DFT results

Formula; Symmetry; System; Functional; Remark; Result; lab value
InNiPtHf; F4̄3m, no. 216; (110) face, film thickness 6.8 Å; DFT-r2SCAN; -; density of states within about 0.2 eV of the Fermi energy 0.524 states/eV per atom; -
GaNbF₆; Fm3̄m, no. 225; -; PET-MAD-S 1.6 (machine-learned potential); -; lowest zone-center optical phonon frequency (negative if imaginary) -37.72 cm-1; -
YAgOSe; R-3m; -; DFT (LDA); -; hole eff. mass (directional harmonic avg.) 0.866 m0; -
AlCrTaC; P6₃mc, no. 186; (101̄0) face, film thickness 5.1 Å; DFT-r2SCAN; -; electron work function 4.47 eV; -
Fe₂Mn₃Ge₃; P6₃/mcm, no. 193; -; DFT-PBEsol; -; "a-axis length 6.999 Å; unit-cell edge length c 4.783 Å"; -
Ge2STe; P21/m; (110) surface, 16.4 Å film; DFT-HSE06; -; surface energy γ 0.19 J m-2; -
Bi₂Fe; I4/mcm, no. 140; (101) face, film thickness 8.7 Å; HSE12; -; magnetic moment 0.94 Bohr magnetons per atom; -
Al₃Pd₂Nb; P4/mmm, no. 123; (101) face, film thickness 5.6 Å; MS-PBEl; doubtful: it includes the strain energy of another functional's geometry; surface energy γ 1.85 J m-2; -
Al₂BaTe₄; P4/nbm, no. 125; (100) face, film thickness 4.2 Å; DFT-PBEsol; -; surface energy γ 0.24 J m-2; -
KCs₄H₅; -; (112̄0) slab, ≈9-Å-thick layer with the outermost Cs substituted by Tl, indices in the ordered crystal's lattice basis; DFT-HSE06; -; electron affinity (EA) 1.84 eV; -
Sn₂Pt₉Sb; P4/mmm, no. 123; neutral interstitial Sn (Snᵢ), pure-element reservoirs, 24-atom supercell; PET-OMat-S (machine-learned potential); -; ΔE_f 6.97 eV; -
Al₂CuIr; Cmme, no. 67; neutral Al antisite on the Cu site (Al_{Cu}), 32 atoms/cell; r2SCAN+SOC; -; density of states within about 0.4 eV of the Fermi energy 0.224 states/eV per atom; -
Cs2Li3Br5; C2/m; -; DFT-PBEsol; -; V/N 30.2 Å3/atom; -
Pd₂CeSi₂; I4/mmm, no. 139; (100) face, film thickness 4.1 Å; DFT-PBEsol; -; electron work function 4.13 eV; -
hexagonal CrSi₂; -; substitutional Te on the Cr site (Te_{Cr}), substitution level 1/9; sX-LDA; -; "calculated largest energy gap near the Fermi level 0.327 eV; calculated HOMO-LUMO energy gap ΔE_HL 0.327 eV"; undoped CrSi2 (P6222): band gap 0.35 eV
InGa2P3; C2; (100) surface, 17.7 Å film; PBEsol+D3(BJ); doubtful: it includes the strain energy of another functional's geometry; surface energy γ 1.06 J m-2; -
TiNi2Te3; P21/m; neutral Ti-on-Ni antisite (8-fold site), 24-atom cell, from the pure elements; DFT-r2SCAN; doubtful: it includes the strain energy of another functional's geometry; ΔE_f -1.04 eV; -
Zn₂NiRh; Fm3̄m, no. 225; (110) face, film thickness 8.2 Å; r2SCAN+rVV10; -; density of states within about 0.2 eV of the Fermi energy 0.506 states/eV per atom; -
Ta3WMo2; Cmmm; (100) surface, 11.5 Å film; v2-sregTM; -; density of states within about 0.2 eV of the Fermi energy 0.794 states/eV per atom; -
TiAl3-type InPd₃; -; substitutional Fe on the Pd site (Fe_{Pd}) (site 2 of 2), substitution level 1/24; DFT-r2SCAN; -; "a-axis length 4.095 Å; unit-cell edge length c 7.646 Å; average distance from the dopant site to its 12 nearest neighbors 2.802 Å; change in average atomic volume -0.170 %"; -
Ta2Pd3; I4/mmm; (110) surface, 4.0 Å film; SevenNet-l3i5 (machine-learned potential); -; surface energy γ 1.44 J m-2; -
FeSi-type RuSi; -; -; ωB97X; -; "calculated largest energy gap near the Fermi level 4.903 eV; calculated HOMO-LUMO energy gap ΔE_HL 4.903 eV"; band gap 0.26 eV (electrical transport)
NaSbS₂; C2/m, no. 12; -; CAM-B3LYP; -; calculated electronic band gap 4.09 eV; NaSbS2 (C2/c): optical gap 1.73 eV (at room temperature, by diffuse reflectance, on a powder)
Al₄GaPAs₄; Imm2, no. 44; (100) face, film thickness 4.0 Å; DFT (LDA); -; valence band maximum below the vacuum level 5.72 eV; -
Ni₈Sb; I4/mmm, no. 139; -; DFT-HSE06; doubtful: it includes the strain energy of another functional's geometry; ΔE_f -0.08 eV per atom; -
HfCrAlC; P-6m2; -; DFT-PBEsol; -; "density of states within about 0.4 eV of the Fermi energy 0.637 states/eV per atom; spin polarization ratio near the Fermi energy 17.83 %; maximum local spin moment 1.159 μB"; -
ScFrSe₂; P6₃/mmc, no. 194; (112̄0) face, film thickness 10.0 Å; PET-MAD-S 1.6 (machine-learned potential); -; surface energy γ 0.36 J m-2; -
SnY₅S₄; I4/m, no. 87; (100) face, film thickness 13.3 Å; HSE12s; -; calculated electronic band gap 0.00 eV; -
Y5Cu4Ga; P4/mmm; (110) surface, 4.9 Å film; HSE12s; -; calculated electronic band gap 0.00 eV; -
PbSnFeLiO₆; R3, no. 146; -; DFT-r2SCAN; doubtful: the run may have ended in a false, metastable or unconverged electronic or spin state; "density of states within about 0.4 eV of the Fermi energy 0.229 states/eV per atom; spin polarization ratio near the Fermi energy -44.43 %; maximum local spin moment 1.537 μB"; -
PbO₂; Pnnm, no. 58; (100) face, film thickness 12.5 Å; WC; -; calculated electronic band gap 0.28 eV; bulk PbO2 (β, P42/mnm): optical gap 1.7 eV
Sc3Ir2In3; P-62m; (10-10) surface, 19.2 Å film; BEEF-vdW; -; calculated electronic band gap 0.00 eV; -